Computed values

Within PBE, La2RuCuSb4 (P-4m2) (+1% biaxial strain in the (100) plane) is found to have a V/N of 26 Å³/atom.
Within PBEsol, perovskite TaSrNO2 (+4.5% biaxial strain in (100), no Poisson relaxation) is found to have a mean distance to the closest neighbouring atom of 2.199 Å, a min. O–1NN distance of 2.041 Å and a longest O–neighbour distance in the first coordination sphere of 2.060 Å.
Within LDA, gamma-MoC (P-6m2) (+1% uniaxial strain along [0001], other dimensions held) is found to have a minimum optical phonon frequency ω_min at the Γ point (imaginary modes negative) of 537.5 cm-1.
ordered In0.5Al0.5N (P3m1) (+1.5% biaxial strain in (0001), no Poisson relaxation) was studied in LDA, where its energy difference ΔE with respect to the unstrained lattice equals 6.623 meV per atom and its mean in-plane stress (negative in compression) equals 5.584 GPa.
Within PBEsol, Al9WTi2 (P4/mmm) is found to have an average DOS within approximately ±0.4 eV of the Fermi level of 0.604 states/eV per atom.
Within PET-OMat-S+D3(BJ) (machine-learned potential), Ga2AlN3 (Cmc21) ([010] axis strained uniaxially by +2.4%) is found to have an energy difference ΔE with respect to the unstrained lattice of 5.963 meV per atom and a σ (uniaxial, tension positive) of 7.149 GPa.
GaIn7Al4N12 (P3m1) was studied in PBEsol, where its average electron effective mass equals 0.08 m_e.
AgLiS2 (Pnnm) ([001] axis strained uniaxially by -0.75%) was studied in PBEsol, where its V/N equals 18 Å³/atom.
L10 NiCo was studied in rev-vdW-DF2, where its net magnetic moment μ equals 1.1 μB per atom. In the lab, Co0.5Ni0.5 (alloy, Fm-3m) shows a saturation moment per atom of 1.14 μB.
Within PBEsol, InSc2N3 (P-3m1) is found to have a bulk modulus B of 202 GPa.
LiAgCl2 (R-3m) was studied in MACE-MPA-0+D3(BJ) (machine-learned potential), where its minimum optical phonon frequency ω_min at the Γ point (imaginary modes negative) equals 72.84 cm-1.
Within PBEsol, NiPtCoFe3 (P4mm) ((001)-plane biaxial strain: -1%) is found to have a perpendicular strain ε⊥ along the (001) normal of 1.458 %.
ordered InSe0.75S0.25 (P3m1) was studied in rev-vdW-DF2, where its average electron effective mass equals 0.07 m_e.
Rb2TaNbO6 (P4/mmm) was studied in r²SCAN (remark: doubtful), where its average electron effective mass equals 0.44 m_e.
Within PBEsol, Sc2GeSiO7 (Cm) is found to have an average electron effective mass of 2.21 m_e.
TiSnPb2O6 (P4/mmm) was studied in PBEsol, where its V/N equals 13 Å³/atom.
Within PW91, AlCoMnNb (F-43m) ((001)-plane biaxial strain: -0.5%) is found to have a minimum optical phonon frequency ω_min at the Γ point (imaginary modes negative) of 213.8 cm-1.
Within PBE, tantala (Pmm2) is found to have a calculated Eg of 2.0 eV. In the lab, Ta2O5 (phase not stated) shows a band gap of 4.0 eV.
TaTiZrN3 (P-3m1) (P-3m1 ordering, 33% unlike pairs) was studied in PBEsol, where its ρ_calc equals 9.542 g/cm3, its mean distance to the closest neighbouring atom equals 2.171 Å, its unit-cell edge length a equals 3.094 Å and its cell length c equals 15.20 Å.
Within PBE, ordered Zr0.5Ti0.5Ge (Pmn21) (fixed ZrTiSi2 cell) is found to have a mean distance to the closest neighbouring atom of 2.579 Å and a mean bond length between the Ge site and its 9 nearest neighbours of 2.675 Å.
Within LAK, Ni4PdCoFe2 (C2/m) ([010] axis strained uniaxially by +1.5%) is found to have a net magnetic moment μ of 1.4 μB per atom.
An isolated sheet of tungsten ditelluride (+3% in-plane biaxial strain) was studied in WC, where its minimum optical phonon frequency ω_min at the Γ point (imaginary modes negative) equals 115.6 cm-1.
Within PET-OMat-S (machine-learned potential), luzonite-type In0.25Ga0.75N (remark: without LO-TO splitting) is found to have a maximum zone-center phonon frequency (no LO-TO splitting) of 630 cm-1.
LaGaSe3 (Pm-3m) was studied in PET-OMAD-S (machine-learned potential), where its θD from elastic constants equals 237.2 K.
Ru6MoNb (P4/mmm) was studied in PW91 (remark: without LO-TO splitting), where its maximum zone-center phonon frequency (no LO-TO splitting) equals 204 cm-1.
Within SevenNet-l3i5 (machine-learned potential), Sn2Au2Li2Sb3As (Fmm2) is found to have a minimum optical phonon frequency ω_min at the Γ point (imaginary modes negative) of 13.64 cm-1.
Within PBE, ordered Hg0.75Zn0.25Te (P-4m2) ((001)-plane biaxial strain: +2.4%) is found to have an energy difference ΔE with respect to the unstrained lattice of 4.410 meV per atom and a mean in-plane stress (negative in compression) of 0.869 GPa.
Within r²SCAN, fcc aluminum is found to have an average DOS within approximately ±0.2 eV of the Fermi level of 0.356 states/eV per atom, a mean Fermi speed of 15.29 10⁵ m/s and a temperature of fusion (T_fus) of 1106 K. In experiments on it, the melting point is 933 K (CRC Handbook value).
δ-tungsten mononitride (P-6m2) ((0001)-plane biaxial strain: +2%) was studied in LDA, where its mean Fermi speed equals 7.104 10⁵ m/s, its energy difference ΔE with respect to the unstrained lattice equals 16.49 meV per atom and its mean in-plane stress (negative in compression) equals 12.93 GPa.
Within PBE, α-gallium phosphate (+2% biaxial strain in (0001), no Poisson relaxation) (remark: doubtful) is found to have a hole effective mass mh* harmonically averaged over directions of 5.588 m_e.
Within PET-OMat-S (machine-learned potential), Na3PO4 (I-42m) (on the lattice of Na3VO4) (remark: without LO-TO splitting) is found to have a maximum zone-center phonon frequency (no LO-TO splitting) of 922 cm-1.
Within LDA, AlGa2AsSb2 (Imm2) (-3% biaxial strain in (001), no Poisson relaxation) is found to have a calculated Eg of 0.3 eV.